Within r2SCAN+rVV10, UPS (No. 129) is found to have a calculated band-gap energy of 0.00 eV. When UPS (P4/nmm) is measured, the band gap is 0 eV (a metal, no gap).
the gallium tantalum fluoride GaTaF6 (No. 225) was studied in PBE0, where its magnetization M equals 0.00 μB/atom.
CdPO3 (No. 148) was studied in r2SCAN+rVV10, where its magnetization M equals 0.00 μB/atom.
NbBeB (P63/mmc) was studied in r²SCAN, where its volume equals 10.1 Å³/atom.
NbCI (Pmmn) was studied in r2SCAN+D3, where its magnetization M equals 0.00 μB/atom.
the rubidium zirconium chloride RbZrCl3 (No. 166) was studied in the learned potential PET-MAD, at its own relaxed structure and not DFT's, where its volume V after geometry optimisation with a machine-learned force field equals 27.33 Å³/atom, its MLFF-predicted E_form after MLFF relaxation equals -1.904 eV/atom and its formation energy with respect to competing phases, with relaxations and energies from the same ML interatomic potential equals 181 meV atom⁻¹.
VP2O7 (No. 5) was studied in r2SCAN+U, where its magnetization M equals 0.10 μB/atom.
Within r²SCAN, the titanium ruthenium oxide TiRuO4 (No. 109) is found to have a magnetization M of 0.00 μB/atom.